formula & space group & system & functional & remark & result & measured \\
\hline
VNa7O6 & R3, rhombohedral & - & PBE+U & - & E_f -1.74 eV atom⁻¹ & - \\
SnTbAs & P-6m2, hexagonal & - & MACE-MPA-0 (machine-learned potential) & without LO-TO splitting & highest-frequency Γ mode without LO–TO splitting 154 cm⁻¹ & - \\
AlGaP2 & Ima2 & - & revPBE & doubtful: it includes the strain energy of another functional's geometry & E_f -0.53 eV atom⁻¹ & - \\
CsCl-type OsZr & - & - & PET-OMat-S (machine-learned potential) & - & volume 17.7 A^3/atom & volume = 17.37 Å³/atom (diffraction) \\
AlBaGeH & P3m1, trigonal & -2.25% uniaxial strain along [0001], other dimensions held & PBE0@PBE & - & calculated minimum direct band gap 2.173 eV & - \\
ordered Sn0.5Si0.5O2 & Cmmm, orthorhombic & +0.8% biaxial strain in the (001) plane & rigid-ion Morse (force field) & - & volume 10.2 A^3/atom & - \\
NbCo3Li2O8 & P6_3mc, hexagonal & - & PBE+U & - & E_f -1.99 eV atom⁻¹ & - \\
BiSb3Se2Te3S & Cm, monoclinic & +2.4% shear strain between [010] and [100] & revPBE+D3(BJ) & - & strain energy 1.830 meV/atom; shear stress τ 0.856 GPa & - \\
TiZrSe4 & P-6m2 & - & PBE+D3(BJ) & - & E_f -1.07 eV atom⁻¹ & - \\
NiCu2LiF7 & C2/c, monoclinic & - & PBE+U & - & cell length a 11.65 Å; length of lattice vector b 7.550 Å; c lattice constant 7.034 Å; angle between the a and c axes of the conventional cell 119.0 degrees & - \\
ordered In0.25Al0.75N & P3m1, trigonal & - & GGA-PBEsol & - & lowest zone-center optical phonon frequency (negative if imaginary) 93.90 cm⁻¹; average ε_∞ 5.382; n_avg (long-wavelength limit, mean over directions) 2.320 & - \\
ordered InGa0.5Al0.5S3 & Cm, monoclinic & - & PBE+D3 & doubtful: it includes the strain energy of another functional's geometry & E_f -0.79 eV atom⁻¹ & - \\
GaP & R-3m, rhombohedral & - & DFT-LDA & doubtful & average ε_∞ 12.50; n_avg (long-wavelength limit, mean over directions) 3.536 & GaP (F-43m): refractive index = 3.31 (visible); GaP (cubic, F-43m): electronic permittivity = 9.1 \\
ordered ZnS0.6Se0.2Te0.2 & R3m, rhombohedral & -1.2% biaxial strain in the (0001) plane & GGA-PBE & - & strain along the (0001) plane normal 0.729 % & - \\
CaNaSb & P4/nmm, tetragonal & - & GGA-PBEsol & - & E_f -0.67 eV atom⁻¹ & - \\
4H-ZnS & - & +1.6% biaxial strain in the (0001) plane, other dimensions held & HSE03 & - & calculated band gap 3.12 eV & unstrained ZnS (4H, P63mc): band gap = 3.85 eV \\
alpha-MoO3 & - & +1% uniaxial strain along [100] & rev-vdW-DF2 & - & cell length a 14.28 Å; length of lattice vector b 3.700 Å; c lattice constant 3.899 Å; density ρ 4.641 g/cm^3; nearest-neighbor distance averaged over all atoms 1.770 Å; distance from molybdenum to the closest atom in its first coordination shell 1.684 Å & MoO3 (orthorhombic layered alpha, Pnma): a = 3.958, b = 13.864, c = 3.698 Å (powder XRD, on the paper's own axes); unstrained MoO3 (molybdite, Pnma): density = 4.72 g/cm³ \\
SnSb & P6/mmm, hexagonal & at 3 GPa & r²SCAN & - & volume 26.8 A^3/atom & SnSb (Fm-3m) at ambient pressure: volume = 28.79 Å³/atom (diffraction) \\
Co3Th & R-3m, rhombohedral & +1% biaxial strain in the (0001) plane & GGA-PBEsol & - & cell length a 4.938 Å; c lattice constant 24.27 Å; density ρ 11.92 g/cm^3; nearest-neighbor distance averaged over all atoms 2.522 Å; distance from thorium to the closest atom in its first coordination shell 2.844 Å; maximum first-shell bond length around thorium 3.353 Å & unstrained Co3Th (rhombohedral, R-3m): a = 5.03, c = 24.54 Å \\
Ti & Fm-3m & - & EAM (force field) & - & modulus of rigidity (Hill average) 34.05 GPa; isotropic Young's modulus in the Voigt–Reuss–Hill (VRH) scheme 91.60 GPa; C11 120.0 GPa; C12 87.88 GPa; C44 56.03 GPa; ν (Hill average) 0.345 & Ti (P63/mmc): Young's modulus = 115.7 GPa (293 K); Ti (hcp, P63/mmc): Poisson's ratio = 0.34; Ti (α (hcp), P63/mmc): shear modulus = 44 GPa (293 K) \\
BaSrTi2O6 & Pmm2 & - & GGA-PBEsol & - & lowest zone-center optical phonon frequency (negative if imaginary) -68.39 cm⁻¹; average ε_∞ 6.286; n_avg (long-wavelength limit, mean over directions) 2.507 & Ba0.5Sr0.5TiO3 (alloy, Pm-3m): electronic permittivity = 5.72 (298 K, square of refractive index, film deposited at 40% OMR, refractive index squared), refractive index = 2.37 (film, at 600 nm, 298 K) \\
TaTe2 & - & sheet & GGA-PBEsol & - & nearest-neighbor distance averaged over all atoms 2.779 Å; distance between the outermost atomic planes 3.675 Å; cell length a 3.612 Å; average nearest-neighbor distance at the 6-coordinate Ta site 2.779 Å & - \\
PtTiS2Se2 & P3m1, trigonal & - & PBE+D3(BJ) & - & DOS near E_F (about ±0.4 eV) 0.276 states/eV per atom & - \\
TaZrHf2Si4 & Pmm2, orthorhombic & - & GGA-PBEsol & - & density ρ 9.126 g/cm^3; nearest-neighbor distance averaged over all atoms 2.654 Å; cell length a 3.774 Å; length of lattice vector b 7.478 Å; c lattice constant 4.781 Å; average nearest-neighbor distance at the 12-coordinate Ta site 2.909 Å & - \\
BiNbNa2O6 & R-3, rhombohedral & - & GGA-PBEsol & - & density ρ 5.901 g/cm^3; nearest-neighbor distance averaged over all atoms 2.058 Å; cell length a 5.594 Å; c lattice constant 13.83 Å; average nearest-neighbor distance at the 3-coordinate Na site 2.325 Å & - \\
MgGeN2 & P3m1, trigonal & - & RPBE & - & bulk modulus 111 GPa & - \\
CoTiCu2 & Pmmm & - & GGA-PBEsol & - & lowest zone-center optical phonon frequency (negative if imaginary) 98.82 cm⁻¹ & - \\
Co2VSi & Fm-3m & - & DFT-LDA & - & DOS near E_F (about ±0.2 eV) 1.223 states/eV per atom; largest local magnetic moment (spin contribution) 0.729 μB & - \\
GeSi2 & P3m1, trigonal & +1% uniaxial strain along [0001] & PW91 & - & conduction-band effective mass 0.28 m_0 & - \\
GaSb-I & - & - & optB88-vdW & - & volume 30.5 A^3/atom & - \\
SnZr3S8 & Imm2, orthorhombic & - & PBE+D3(BJ) & - & density ρ 4.122 g/cm^3; nearest-neighbor distance averaged over all atoms 2.549 Å; cell length a 3.569 Å; length of lattice vector b 23.94 Å; c lattice constant 6.117 Å; average nearest-neighbor distance at the 6-coordinate Zr site 2.582 Å & - \\
Ga2AsSb & P3m1 & - & GGA-PBE & - & volume 26.9 A^3/atom & - \\